## monoclinic SiC [Cm], (010) surface, slab thickness = 5.6 Å
DFT-PBE results
computed band gap: 0.00 eV
observed: bulk SiC (hexagonal, c = 1.5117 nm, P63mc): band gap = 2.86 eV (300 K)

## wurtzite ZnTe [P63mc], (10-10) surface, slab thickness = 11.1 Å
PBE0@PBE results
computed band gap: 3.27 eV
observed: ZnTe (P63mc): band gap = 2.3 eV (nanostructure, micro-photoluminescence of single nanowires at room temperature)

## Ga2AlAsSb2, (010) film, about 9 Å thick ({100} on the underlying tetragonal axes)
HSE06@PBE results
computed band gap: 1.31 eV

## orthorhombic scandium niobium silicide (ScNbSi2) [Pmn21], (100) surface, slab thickness = 7.3 Å
DFT-PBEsol results
computed band gap: 0.00 eV

## triclinic yttrium indium oxide (Y5In3O12) [P1]
DFT-PBEsol results
computed band gap: 3.04 eV

## tetragonal SnGeSe2 [P4/mmm]
DFT (LDA) results
computed band gap: 0.00 eV

## orthorhombic Ni2GeSi [Pmc21]
optB86b-vdW results
computed band gap: 0.00 eV

## alpha′-Ag3In [Pm-3m]
LDA (VWN) results
computed band gap: 0.00 eV

## cubic LiZnSb
DFT-PBEsol results
computed band gap: 0.76 eV

## Mg3Zn2O5 [Immm], (001) surface, 15.1 Å film
PBE0@PBE results
computed band gap: 3.61 eV

## monoclinic wolframite ScNbO4
PBEsol0 results
computed band gap: 5.80 eV
observed: band gap = 4.8 eV (monoclinic wolframite-type, powder, UV-vis diffuse reflectance)

## orthorhombic ZrSiO4 [Cmmm]
HSE06@PBE results
computed band gap: 3.34 eV
observed: ZrSiO4 (phase not stated): band gap = 6.5 eV (approximate)